Calculated properties

We ran r2SCAN meta-GGA on La6Rh3Au [P21/m] and found that its shear modulus is 13 GPa and its Young's modulus E is 36 GPa.
When HfVAs [I4/mmm] is calculated with r2SCAN meta-GGA, the shear modulus is 71 GPa and the Young's modulus E is 185 GPa.
As measured, Zr0.5Nb0.5C (alloy, Fm-3m) has a Young's modulus of 451 GPa (before irradiation). When ZrNbC2 [R-3m] is calculated with r2SCAN+rVV10, the shear modulus is 200 GPa and the Young's modulus E is 484 GPa.
We ran r2SCAN+U on Zn4Ni5Te3O18 [C2/c] and found that its shear modulus is 68 GPa and its Young's modulus E is 178 GPa.
When epsilon-InSe is calculated with r2SCAN+rVV10, the shear modulus is 15 GPa and the Young's modulus E is 39 GPa.
We ran r2SCAN meta-GGA on Cs2HgTe [Fm-3m] and found that its shear modulus is 7 GPa and its Young's modulus E is 17 GPa.
We ran r2SCAN meta-GGA on Sc2GaGe [Amm2] and found that its shear modulus is 64 GPa and its Young's modulus E is 156 GPa.
When ScNbNi2Sn2 [I-42d] is calculated with r2SCAN meta-GGA, the shear modulus is 78 GPa and the Young's modulus E is 196 GPa.
When Ca2Ir2Si [C2/c] is calculated with r2SCAN meta-GGA, the shear modulus is 44 GPa and the Young's modulus E is 115 GPa.
We ran r2SCAN meta-GGA on PbPt2O6 [P-31m] and found that its shear modulus is 62 GPa and its Young's modulus E is 158 GPa.
We ran r2SCAN meta-GGA on orthorhombic KMgCl3 and found that its shear modulus is 18 GPa and its Young's modulus E is 45 GPa.
When ordered CuBSe1.5S0.5 [C2] is calculated with r2SCAN meta-GGA, the shear modulus is 57 GPa and the Young's modulus E is 144 GPa.
When Lu2ScNi9 [R3m] is calculated with r2SCAN meta-GGA, the shear modulus is 69 GPa and the Young's modulus E is 181 GPa.
When Sc3C4 [P4/mnc] is calculated with r2SCAN meta-GGA, the shear modulus is 91 GPa and the Young's modulus E is 226 GPa.
When SrRh2B2 [Fddd] is calculated with r2SCAN meta-GGA, the shear modulus is 63 GPa and the Young's modulus E is 166 GPa.
We ran DFT-LDA on tsumoite (BiTe) and found that its shear modulus is 25 GPa and its Young's modulus E is 64 GPa.
When CaCuAs2O7 [P21/c] is calculated with r2SCAN meta-GGA, the shear modulus is 34 GPa and the Young's modulus E is 85 GPa.
We ran r2SCAN+rVV10 on Ba2ZrO3 [Immm] and found that its shear modulus is 45 GPa and its Young's modulus E is 116 GPa.
We ran r2SCAN meta-GGA on Ti6Tl2O [I4/mmm] and found that its shear modulus is 51 GPa and its Young's modulus E is 136 GPa.
We ran r2SCAN meta-GGA on Ti2TaC2 [C2/c] and found that its shear modulus is 136 GPa and its Young's modulus E is 333 GPa.
When Sr3Ta4O12 [Im-3] is calculated with r2SCAN+rVV10, the shear modulus is 112 GPa and the Young's modulus E is 282 GPa.
When Sc6FeAs2 [P-62m] is calculated with DFT (PBEsol), the shear modulus is 51 GPa and the Young's modulus E is 129 GPa.
When Ti3SiC [Cmcm] is calculated with r2SCAN meta-GGA, the shear modulus is 114 GPa and the Young's modulus E is 280 GPa.
When AgRhS2 [R3m] is calculated with r2SCAN+D4, the shear modulus is 32 GPa and the Young's modulus E is 87 GPa.
We ran r2SCAN meta-GGA on NdMg12 [I4/mmm] and found that its shear modulus is 32 GPa and its Young's modulus E is 75 GPa.
We ran r2SCAN+rVV10 on ordered Cd0.5Zn0.5SnAs2 [I-4] and found that its shear modulus is 30 GPa and its Young's modulus E is 77 GPa.
Measurements on Mg2SiO4 (Fd-3m) find a shear modulus of 119 GPa (single crystal, Brillouin scattering). Measurements on Mg2SiO4 (Pnma) find a Young's modulus of 198 GPa (296 K, from the bulk modulus and Poisson's ratio measured by Chung). We ran r2SCAN meta-GGA on ringwoodite (Mg2SiO4) and found that its shear modulus is 129 GPa and its Young's modulus E is 316 GPa.
When Y11RuF36 [P1] is calculated with r2SCAN meta-GGA, the shear modulus is 53 GPa and the Young's modulus E is 140 GPa.
We ran r2SCAN meta-GGA on Heusler ScPt2Al and found that its shear modulus is 14 GPa and its Young's modulus E is 41 GPa.
We ran r2SCAN meta-GGA on CsNa5Hg3 [Cmcm] and found that its shear modulus is 4 GPa and its Young's modulus E is 11 GPa.
We ran r2SCAN meta-GGA on CrFe11Si4 [P4mm] and found that its shear modulus is 73 GPa and its Young's modulus E is 193 GPa.
When CaPb3Te4 [Pm-3m] is calculated with r2SCAN meta-GGA, the shear modulus is 25 GPa and the Young's modulus E is 62 GPa.